Computed values

DFT (LDA) gives Li4H8O4Br3Cl (space group Pm) a theoretical band gap of 4.4 eV. DFT-HSE06 predicts that a sheet of rhombohedral Bi1 Sb1 Se3 (space group R3m, #160) (N = 3 layers) has a theoretical band gap of 0.5 eV. In the lab, bulk InP (sphalerite, F-43m) shows a band gap of 1.35 eV (at Γ). revPBE gives the (110) surface of zinc-blende InP (space group F-43m) (6.2 Å film) a theoretical band gap of 0.6 eV. In the lab, BN (R3m) shows an optical gap of 6.15 eV (film, 1 layer, 4 K, deep-UV reflectance contrast). DFT (LDA) gives a sheet of r-BN (space group R3m, #160) (N = 2 layers) a theoretical band gap of 4.3 eV. Experimentally, bulk In (I4/mmm) has a band gap of 0 eV (a metal, no gap). DFT (LDA) predicts that the (100) face of body-centered tetragonal In (slab thickness = 11.5 Å) has a theoretical band gap of 0.0 eV. Experimentally, In2O3 (R-3c) has a band gap of 3.0 eV (corundum type, approximate). GLLB-SC predicts that corundum-type In₂O₃ has a theoretical band gap of 3.0 eV. In experiments on Pb2 Se3 Sn1 (alloy, Fm-3m), the band gap is 0.1 eV (film, doped, 2 K, infrared Landau-level magneto-spectroscopy). DFT-HSE06 gives the (100) face of tetragonal Pb2 Se3 Sn1 (space group I4/mmm, #139) (slab thickness = 4.3 Å) a theoretical band gap of 1.9 eV. DFT-PBE gives the (100) face of tetragonal Hg3 Se1 Te2 (space group I4̄m2, #119) (slab thickness = 4.5 Å) a theoretical band gap of 1.0 eV.